Computed values

Crystal  Space group  Case  Method  Result  expt.
cristobalite-type BPO4  I-4  at 8 GPa  r2SCAN  calculated minimum direct band gap 9.270 eV  -
cubic BaLa2Se4  Fd-3m, No. 227  -  PET-MAD-S 1.6 (machine-learned potential)  cell volume per atom 37.7 Å3/atom  -
orthorhombic BiSbIn2O6  Pmn21, No. 31  [001] axis strained uniaxially by -1%  optB88-vdW  cell volume per atom 14.2 Å3/atom  -
trigonal HfNbGaC  P-3m1, No. 164  -  r²SCAN+SOC  cell volume per atom 15.3 Å3/atom  -
monoclinic La2Zr2O7  C2/m, No. 12  -  r²SCAN+D3(BJ)-ATM  formation energy per atom -3.66 eV atom⁻¹  La2Zr2O7 (Fd-3m): formation enthalpy -4102 kJ/mol, or -3.865 eV/atom (powder, 298 K, high-temperature oxide melt drop solution calorimetry)
hexagonal ScPtGa  P-6m2, No. 187  -  PBEsol  second-order elastic constant C13 84.72 GPa; second-order elastic constant C33 121.4 GPa; second-order elastic constant C44 44.36 GPa; direction-averaged Drude plasma frequency 4.740 eV; basal-plane Drude plasma energy ħω_p 3.704 eV; Drude plasma energy ħω_p along the c axis 6.323 eV  -
tetragonal ordered ScTe0.5Se1.5  P-4m2, No. 115  -  PBEsol  cell volume per atom 21.4 Å3/atom  -
K2BaTa2O7  I4/mmm  at 8 GPa  TPSSh  calculated electronic band gap 3.06 eV  -